Calculated properties

gold (Fm-3m) / GGA-PBE / mean atomic volume: 18 A^3/atom [measured: volume = 16.96 Å³/atom (diffraction)]
Cd5S2SeTe2 (R3m) / PET-MAD-S 1.6 (machine-learned potential) / enthalpy of formation: -0.7 eV per atom
CuAu-ordered Ga2AsP (P-4m2) / GGA-PBE / volumetric mass density: 4.571 g/cc / mean nearest-neighbour (NN) spacing: 2.423 Å / unit-cell edge length a: 3.980 Å / c lattice constant: 5.627 Å / average of the 4 shortest interatomic distances from the Ga site: 2.437 Å
K2FeCoSe4 (C2), -2.4% biaxial strain in the (001) plane / GGA-PBE / longest Se–neighbour distance in the first coordination sphere: 2.330 Å / lattice strain Δd/d0 of the (001) planes: 0.900 %